ordered Mg0.75Zn0.25Se0.25S0.5Te0.25 in No. 42 by DFT (r2SCAN) -> harmonic average of the effective mass of holes over crystal directions 0.653 m_0, ΔE relative to the Pmm2 ordered structure (57% unlike pairs) -10.43 meV atom⁻¹
PS2 in C2/m, on the lattice of AsS2 by r2SCAN+D3(BJ) -> harmonic average of the effective mass of holes over crystal directions 0.316 m_0
MnBa2Se4 in No. 69 by BEEF-vdW (remark: not the ground state) -> net magnetization 0.00 μ_B/atom
manganese disulfide (MnS2) in No. 227, on the lattice of TiS2 by LDA (VWN) -> calculated electronic band gap 0.00 eV [experiment: unstrained MnS2 (Pa-3): band gap = 2.0 eV (approximate value quoted from Zhou et al.)]
AlNaCs2I6 in No. 164 by LAK (remark: doubtful: it includes the strain energy of another functional's geometry) -> formation energy per atom -1.43 eV per atom
ordered MgGe0.5Si0.5O3 in No. 9 by DFT (r2SCAN) -> minimum first-shell coordination distance d_min of Mg 1.994 Å, largest Mg–ligand distance in the first coordination shell 2.416 Å
CoMoNb2 in No. 123 by SCAN+rVV10 -> calculated electronic band gap 0.00 eV
CsCrSO6 in P312 by PET-OMat-S (machine-learned potential) -> single-crystal elastic constant C44 12.00 GPa, ν (Hill average) 0.339, longitudinal wave speed cL in a polycrystal 4.778 km s⁻¹, polycrystalline shear wave velocity 2.360 km s⁻¹, Debye temperature (elastic) 319.4 K
FeAl5V2 in No. 65, at 2.5 GPa by DFT (PBEsol) -> mean density of states in a window of roughly ±0.2 eV centred on EF 0.672 states/eV per atom, electron spin polarization in an energy window around EF -6.22 %, highest spin magnetic moment among all atomic sites 2.436 μB
ZrTe3Se in No. 40 by MS2 -> mean density of states in a window of roughly ±0.2 eV centred on EF 0.201 states/eV per atom
Li5HCl4 in No. 139, -1% uniaxial strain along [110] by hybrid DFT (HSE06) -> V/N 15.5 Å^3/atom
ordered In0.75Ga0.25P0.25As0.75 in No. 8, -2% biaxial strain in the (001) plane by SevenNet-0 (machine-learned potential) -> V/N 26.7 Å^3/atom
Sn2Ta in No. 70 by DFT (PBEsol) -> Debye temperature (elastic) 275.1 K
Ni3AlSi2 in P4/mmm, at 2.5 GPa by PET-OMat-S (machine-learned potential) -> V/N 11.3 Å^3/atom
NiCa4O6 in No. 167 by hybrid DFT (HSE06) -> calculated lowest direct band-gap energy E_dir 2.913 eV
C3H3ClN2O3 in No. 11 by r2SCAN+D3(BJ) -> V/N 11.2 Å^3/atom
Bi2MgO6 in No. 65 by DFT (r2SCAN) -> crystallographic density Dx 7.690 g/cm³, mean nearest-neighbour (NN) spacing 2.074 Å, cell parameter a 6.744 Å, lattice parameter b 6.937 Å, c-axis length 9.937 Å
Rh2Pd3 in R-3m, +0.8% uniaxial strain along [1-100] by DFT (PBEsol) -> V/N 14.1 Å^3/atom
SnTaHfTe6 in No. 156, +3% uniaxial strain along [11-20] by r2SCAN+D3(BJ) -> mean density of states in a window of roughly ±0.2 eV centred on EF 0.425 states/eV per atom, strain energy per atom 5.586 meV atom⁻¹, tension-positive uniaxial stress 1.962 GPa
ordered GaTe0.5Se0.25S0.25 in No. 6, +2% uniaxial strain along [010] by SevenNet-l3i5+D3(BJ) (machine-learned potential) -> V/N 26.6 Å^3/atom
27H-silicon carbide by Tersoff (force field) -> V/N 9.8 Å^3/atom [experiment: SiC (R3m): volume = 10.35 Å³/atom (diffraction)]
AgLi2AsI6 in No. 148 by hybrid DFT (HSE06) (remark: doubtful) -> CBM effective mass 1.25 m_0
ordered AlAs0.75Sb0.25 in No. 160 by DFT (PBEsol) -> CBM effective mass 0.32 m_0
PtNi2Si6 in I4/mmm by DFT (r2SCAN) -> crystallographic density Dx 6.342 g/cm³, mean nearest-neighbour (NN) spacing 2.361 Å, cell parameter a 3.881 Å, c-axis length 16.73 Å, mean Pt-site bond distance (CN = 8) 2.481 Å